Computed values

compound & space group & system & functional & remark & result & expt. \\
\hline
trigonal ZnPbSSe & P3m1 & at 6 GPa & HSE06@PBE & - & calculated smallest valence-to-conduction band gap at the same k-point 1.475 eV & - \\
monoclinic GaCuAsCl & Cc & +0.75% uniaxial strain along [010] & LDA & - & calculated bandgap energy 0.28 eV & - \\
SnCdTe$_2$ (tin cadmium telluride) & - & two-dimensional crystal & r²SCAN & doubtful & ionization potential 5.26 eV & - \\
fluorite-type CoSi$_2$ & - & +1.6% biaxial strain in the (110) plane & LDA & - & average volume per atom 12.5 Å³/atom & unstrained CoSi2 (Fm-3m): volume 12.87 Å³/atom (diffraction) \\
ordered W$_{0.5}$Mo$_{0.5}$Te$_2$ & - & two-dimensional crystal & MS2 & - & electron affinity 3.87 eV & - \\
hexagonal Li$_8$SiO$_6$ & P6$_3$cm & +1.5% shear strain between [11-20] and [1-100] & WC & - & calculated smallest valence-to-conduction band gap at the same k-point 4.564 eV & - \\
Heusler Ni2MnSn & Fm-3m & - & WC & - & average volume per atom 13.4 Å³/atom & volume 13.91 Å³/atom (diffraction) \\
HfBiCl (hafnium bismuth chloride) & - & two-dimensional crystal & GGA-PBE & - & min. optical phonon freq. at Γ (imag. as negative) 34.93 cm^-1 & - \\
alpha-quartz SiO$_2$ & - & - & GGA-PBE & without LO-TO splitting & highest Γ-point phonon frequency 1131 cm^-1 & highest zone-centre phonon 1157 cm⁻¹ (1.5 K, infrared reflectivity fit) \\
Ag4V3CoO8 & C2/m & - & PBE+U & - & formation energy -1.59 eV/atom & - \\
monoclinic PtSTe & Cm & - & MACE-MPA-0 (machine-learned potential) & doubtful: it includes the strain energy of another functional's geometry & formation energy -0.30 eV/atom & - \\
tetragonal Fe-Co-Pt-Ni compound Fe$_5$Co$_4$Pt$_2$Ni$_3$ & P4mm & - & SevenNet-l3i5 (machine-learned potential) & doubtful: it relaxed to a cell whose proportions differ from the given one's by over 8% & K$_0$ 160 GPa & - \\
Ti3MoCN & Imm2 & - & GGA-PBE & - & average volume per atom 13.0 Å³/atom & - \\
monoclinic Zr-Nb-W-Re compound Zr$_2$Nb$_2$WRe & C2/m & - & SevenNet-l3i5 (machine-learned potential) & - & formation energy -0.17 eV/atom & - \\
rhombohedral MgB$_2$TiO$_6$ & R$\bar{3}$ & -0.8% biaxial strain in the (11-20) plane & GGA-PBE & - & cell parameter a 4.668 Å; length of lattice vector c 14.65 Å; density 3.400 g/cc; average distance from each atom to its closest neighbor 1.518 Å; shortest O nearest-neighbour distance 1.385 Å; d$_{max}$ from O to its first coordination shell 1.387 Å & - \\
orthorhombic W-Nb-Pt-Ag compound W$_3$Nb$_3$PtAg & Pmmm & on the lattice of W3Mo3PtAg & GGA-PBEsol & - & K$_0$ 304 GPa & - \\